Computed values

optB86b-vdW gives cubic perovskite BZO (started as Amm2) a computed E_g (direct) of 3.432 eV. Experimentally, BaZrO3 (Pm-3m) has a smallest direct gap of 4.89 eV (cubic perovskite, UV-visible transmittance). DFT (PBEsol) gives ZrSi (space group Cmcm) a density of states within about 0.4 eV of the Fermi energy of 0.448 states/eV per atom.